DFT results

Task: estimate the r2SCAN+rVV10 result for tetragonal stannic fluoride (#139).
Answer: theoretical band gap 4.2 eV

Q: What does diffusion Monte Carlo on cohesion (with LDA's fixed nodes) give for beta-tellurium(VI) oxide?
A: The cohesive energy by diffusion Monte Carlo is 3.26 eV per atom.

Q: What does derived from G₀W₀@HSE06 give for cubic Cd₄Se₃S (#215)?
A: The widening of HSE06's gap by G0W0 is 0.43 eV.

Q: What does the RPA on the volume (on r2SCAN's orbitals) give for rhombohedral In₃Te₂ (#166)?
A: The volume by the RPA is 30.44 Å³ per atom.

Q: What does r2SCAN give for gamma′-tetrairon mononitride?
A: The shear modulus is 20 GPa and the Young's modulus is 58 GPa.
In the lab, it shows a Young's modulus of 159 GPa (powder, nanoindentation).

Q: What does r2SCAN give for Ca2InSbO6 (R3)?
A: The net moment is 0.0 μB per atom.

Q: What does diffusion Monte Carlo on cohesion (with LDA's fixed nodes) give for orthorhombic BaCaMgP₂ (#36)?
A: The cohesive energy by diffusion Monte Carlo is 3.626 eV per atom.

Q: What does r2SCAN give for tetragonal Fe₈Ga (#139)?
A: The largest atomic moment is 2.78 μB, the magnetisation is 2.26 T, the size of the spin polarisation at Fermi level is 41 % and the lead of parallel spins over the best other order is 219 meV per magnetic atom.

Task: estimate the r2SCAN result for La5Sn3 (P63/mcm) (no spin).
Answer: volume 35 Å³ per atom

Task: estimate the r2SCAN result for Hf3SiO8 (P-43m).
Answer: density 9.20 g/cm³, energy above competing phases 69 meV/atom and cohesive energy 7.43 eV/atom

Task: estimate the the RPA on formation and cohesion (on r2SCAN's orbitals) result for Ba4SbAsO (I4mm).
Answer: cohesive energy by the RPA 3.93 eV per atom

Q: What does r2SCAN give for the (010) surface of orthorhombic dimanganese boride?
A: The surface energy is 2.6 J/m².

Q: What does r2SCAN give for orthorhombic ZrTiN (#59)?
A: The net moment is 0.0 μB per atom.

Task: estimate the r2SCAN+DMFT at 600 K with a fixed double counting result for cubic V₃Ga₂C (#213).
Answer: magnetic ions' share of the states at the poorer edge of the gap by DMFT, taken as 0 if there is no gap or a wide band sets it 0.00 %

Task: estimate the r2SCAN result for orthorhombic Ta₂SbO₆F (#74).
Answer: energy of formation -2.6 eV per atom

Task: estimate the PBEsol result for the (111) surface of tetragonal YNiBC (#129) (treated as non-magnetic).
Answer: work function 4.0 eV

Q: What does r2SCAN give for cubic Na₃SbTe₃ (#198)?
A: The theoretical band gap is 1.8 eV.

Task: estimate the r2SCAN+U result for CuMoO4-III (P-1).
Answer: bulk modulus 110 GPa
Measurements on it find a bulk modulus of 68 GPa (γ, third-order Birch-Murnaghan fit, B' = 3.1, high-pressure powder XRD).

Task: estimate the r2SCAN result for tetragonal Mn₂CoGe (#119).
Answer: bulk modulus 126 GPa

Task: estimate the derived from HSE06 under pressure (with r2SCAN+rVV10's cells and pressures) result for hexagonal CsDyO₂ (#194) (remark: 4f levels left out).
Answer: size of the slope of the HSE06 band gap with the logarithm of the volume 1.11 eV

Q: What does r2SCAN give for the (0001) surface of CaCu5-type YNi₅?
A: The surface energy is 2.2 J/m².

Q: What does r2SCAN give for the (112) surface of tetragonal CePd₂Al₂ (#129)?
A: The work function is 3.7 eV.

Task: estimate the HSE06 result for monoclinic Bi₂O₂(SO₄) (#15).
Answer: bulk modulus in HSE06 62.8 GPa, shear modulus in HSE06 36 GPa and Young's modulus in HSE06 91 GPa

Q: What does r2SCAN give for orthorhombic Y₂CoC (#63)?
A: The density is 5.46 g/cm³, the energy above competing phases is 165 meV/atom, the cohesive energy is 5.32 eV/atom and the states at Fermi level is 0.63 per eV per atom.

Q: What does a learned potential, harmonic, on a structure that the potential relaxed and DFT didn't give for monoclinic SrZrGeO₅ (#15)?
A: The lowest optical phonon at Γ (negative if imaginary) by a learned potential is 51 cm⁻¹, the highest phonon at Γ without the LO shift by a learned potential is 878 cm⁻¹, the lowest phonon among the waves that double the cell (negative if imaginary) by a learned potential is 35 cm⁻¹, the most imaginary phonon (negative, or 0 if there is none) by a learned potential is 0 cm⁻¹, the top of the phonon spectrum by a learned potential is 886 cm⁻¹ and the mean phonon frequency by a learned potential is 364 cm⁻¹.

Task: estimate the r2SCAN result for tetragonal Sc₂InAl (#123).
Answer: largest atomic moment 0.30 μB, magnetisation 0.00 T, size of the spin polarisation at Fermi level 0.00 % and lead of parallel spins over the best other order -8 meV per magnetic atom

Q: What does r2SCAN give for the (114) surface of GdMgSn (I4/mmm)?
A: The work function is 3.7 eV.

Task: estimate the r2SCAN result for wurtzite-derived zinc silicon nitride.
Answer: energy of formation -1.0 eV per atom

Q: What does r2SCAN, of the electrons alone, at long wavelengths give for monoclinic potassium hydrogen disilicate (#12)?
A: The refractive index is 1.505 and the birefringence is 0.048.
In experiments on KSi2O4(OH) (orthorhombic), the refractive index is 1.53 (at 589 nm, single value).

Task: estimate the r2SCAN+U result for quadruple perovskite LaCu₃Cr₄O₁₂.
Answer: mean linear thermal expansion at 300 K in the full quasi-harmonic approximation by r2SCAN+U 6.1 10⁻⁶/K and share of the positive part of the expansion at 300 K that modes with a negative Grüneisen parameter cancel, by r2SCAN+U 0.00 %

Task: estimate the PBEsol result for cubic Y₁₂Ni₆Pb (#204).
Answer: bulk modulus 63 GPa

Q: What does r2SCAN give for orthorhombic V₄C₃ (#65)?
A: The bulk modulus is 257 GPa.